DFT results

At the HSE06+D3(BJ) level, TaSnSe4 (space group P2/m) shows a theoretical E_gap of 0.00 eV.
At the HSE level, TiIrAl (space group P-62m, #189) shows a theoretical E_gap of 0.00 eV.
According to r²SCAN50, SnGe3Se8 (space group P-4, #81) has a theoretical E_gap of 4.62 eV.
According to HSE, HPbSeCl (space group C2/m) (+1.5% biaxial strain in the (001) plane) has a theoretical E_gap of 2.45 eV.
According to HSE, MgGeP2 (magnesium germanium diphosphide) (space group I-42d, #122) has a theoretical E_gap of 2.12 eV. Measurements on MgGeP2 (sphalerite, F-43m) find a band gap of 2.0 eV.
At the GGA-PBEsol level, Y2ZnAl (space group Imm2) shows a theoretical E_gap of 0.00 eV.
According to HSE, Ag2YGaSe4 (space group I-4, #82) has a theoretical E_gap of 2.22 eV.
At the HSE level, GeSi7C8 (space group R3m) shows a theoretical E_gap of 2.51 eV.
At the r²SCAN level, CSi3 (space group C2/m, #12) shows a theoretical E_gap of 0.00 eV.
According to r²SCAN, Ba3Sb2 (tribarium diantimonide) (space group P-3m1, #164) (on the lattice of Ba3Bi2) has a theoretical E_gap of 0.59 eV.
At the HSE level, Lu2CrO6 (space group I-42m) (+3% shear strain between [110] and [001]) shows a theoretical E_gap of 3.55 eV.
At the optB88-vdW level, ICl (iodine chloride) (space group Cmcm, #63) (remark: doubtful: it relaxed to a cell whose proportions differ from the given one's by over 8%) shows a theoretical E_gap of 0.96 eV.
According to HSE, Ag3Tl2BiO6 (space group C2/m, #12) (+0.8% biaxial strain in the (100) plane) has a theoretical E_gap of 2.07 eV.
At the r²SCAN+D3(BJ) level, chalcopyrite silver indium ditelluride shows a theoretical E_gap of 0.59 eV. Experiment gives AgInTe2 (I-42d) a band gap of 0.96 eV (chalcopyrite).
At the GW (G₀W₀@HSE06) level, CaZnSSe (space group Pmm2) shows a theoretical E_gap of 3.40 eV.
According to HSE, Ba3PtO4 (space group I4/mmm, #139) (-0.5% biaxial strain in the (001) plane) has a theoretical E_gap of 2.91 eV.
At the r²SCANh level, SrGaAlTe2S2 (space group Pnc2) shows a theoretical E_gap of 2.88 eV.
At the HSE12s level, 2H-gold (-0.5% uniaxial strain along [11-20]) shows a theoretical E_gap of 0.00 eV. In the lab, unstrained Au (Fm-3m) shows a band gap of 0 eV (a metal, no gap).
At the rSCAN level, MgZn2O3 (space group P3m1) (+3% biaxial strain in the (0001) plane) shows a theoretical E_gap of 1.73 eV. Experiment gives MgZn2O3 (alloy, P63mc) a band gap of 3.99 eV (film, optical transmission).
At the DD-r²SCANH level, BiInO3 (space group Pna21) (+1.2% biaxial strain in the (001) plane) shows a theoretical E_gap of 4.74 eV.
According to HSE06+D3(BJ), Hf2SnS2Se4 (space group P3m1) (+2% uniaxial strain along [11-20]) has a theoretical E_gap of 0.96 eV.
According to r²SCAN, Zr6Cr3Ir2Au (space group Cmmm) has a theoretical E_gap of 0.00 eV.
At the HSE level, Rb2KAt3 (space group P-3m1, #164) shows a theoretical E_gap of 3.88 eV.
According to HSE, Nb3Ga (space group Pmmn, #59) has a theoretical E_gap of 0.00 eV. In the lab, Nb3Ga (phase not stated) shows a band gap of 0 eV (a metal, no gap).
According to SG4, Sc2Cu3Zn (space group P-3m1, #164) (on the lattice of Sc2Ir3Zn) has a theoretical E_gap of 0.00 eV.
At the HSE06+D3(BJ) level, InSb3SeTe5 (space group R3m, #160) shows a theoretical E_gap of 0.37 eV.
At the BEEF-vdW level, La2PtTe (space group R-3m, #166) shows a theoretical E_gap of 0.00 eV.
According to HSE, ZnHg3SeTe3 (space group R3m, #160) has a theoretical E_gap of 0.45 eV.
At the HSEsol+SOC level, PbSnSSe (space group P2/m, #10) (-0.8% biaxial strain in the (010) plane) shows a theoretical E_gap of 0.31 eV.
According to LDA, Ga3AlSb4 (space group P3m1, #156) has a theoretical E_gap of 0.16 eV.
At the EV93 level, cubic diamond (carbon) shows a theoretical E_gap of 4.28 eV. As measured, it has a band gap of 5.47 eV (diamond).
According to AM05, Cu2TeS (space group Cmc21) (on the lattice of Ag2TeS) has a theoretical E_gap of 0.00 eV.